| crystal | space group | functional | isotropic shear modulus [GPa] | isotropic Young's modulus [GPa] | isotropic Poisson's ratio | elastic constant C11 [GPa] | elastic constant C12 [GPa] | elastic constant C13 [GPa] | lab value |
|---|---|---|---|---|---|---|---|---|---|
| LaB₆ | #221 | HSE | 136 | 326 | 0.203 | 497 | 25.9 | 25.9 | Young's modulus = 478.56 GPa (293 K), Poisson's ratio = 0.2, C11 = 474 GPa (single crystal, 200 K, ultrasonic), C12 = 18.2 GPa (single crystal, 300 K, sound velocity) |
| crednerite CuMnO₂ | - | revPBE+D3 | 39.0 | 105 | 0.349 | 116 | 52.7 | 83.4 | - |
| perovskite KNiF₃ | #221 | revPBE | 34.9 | 88.7 | 0.271 | 116 | 38.6 | 38.6 | shear modulus = 45.6 GPa (perovskite, 298 K, Hill average of measured single-crystal constants, ultrasonic pulse), Poisson's ratio = 0.273 (perovskite, 298 K, Hill average of measured single-crystal constants, ultrasonic pulse) |
| Hf₂SnC MAX phase | - | revPBE | 82.5 | 205 | 0.241 | 233 | 57.4 | 94.8 | Young's modulus = 237 GPa |
| α-Li₂IrO₃ | - | GGA-PBE | 55.2 | 143 | 0.298 | 222 | 87.3 | 73.6 | - |
| PbF₂ | #225 | vdW-DF-cx | 23.1 | 62.6 | 0.357 | 108 | 55.6 | 55.6 | shear modulus = 22.43 GPa (fluorite, single crystal, 298 K, Hill average of single-crystal constants, resonance), Young's modulus = 60.6 GPa (β), Poisson's ratio = 0.33 (β), C11 = 88.8 GPa (cubic, single crystal, 300 K), C12 = 47.2 GPa (fluorite, single crystal) |
| orthorhombic CoP | - | r2SCAN+D3 | 124 | 311 | 0.253 | 400 | 133 | 120 | - |
| rock-salt YS | #225 | vdW-DF3-opt2 | 46.2 | 121 | 0.305 | 255 | 26.8 | 26.8 | shear modulus = 48.88 GPa (NaCl type, polycrystal), Young's modulus = 125.5 GPa (single crystal, isotropic average of ultrasonic single-crystal elastic constants), Poisson's ratio = 0.284 (NaCl type, polycrystal), C11 = 250 GPa, C12 = 20 GPa |
| rock-salt YbSe | Fm-3m | BLYP | 34.2 | 81.2 | 0.186 | 105 | 12.4 | 12.4 | - |
| hexagonal close-packed Tc | - | B3LYP | 119 | 317 | 0.327 | 493 | 230 | 180 | shear modulus = 124 GPa (hcp, polycrystal, 78 K), Young's modulus = 322 GPa (hcp), Poisson's ratio = 0.31 (hcp) |
| Sr | #225 | AM05 | 6.91 | 17.3 | 0.253 | 14.7 | 10.2 | 10.2 | shear modulus = 6.03 GPa, Young's modulus = 15.69 GPa (polycrystal, 298 K), Poisson's ratio = 0.28 (fcc, polycrystal, derived from measured elastic moduli), C11 = 14.7 GPa (single crystal, 298 K), C12 = 12.04 GPa (from measured phonon spectra) |
| cubic NaClO₃ | - | revPBE+D3 | 14.2 | 36.2 | 0.275 | 52.4 | 14.0 | 14.0 | shear modulus = 13.8 GPa (cubic, 298 K, Hill average of single-crystal constants, ultrasonic pulse), Poisson's ratio = 0.277 (cubic, 298 K, Hill average of single-crystal constants, resonance), C11 = 50.9 GPa (cubic, single crystal), C12 = 14.7 GPa (cubic) |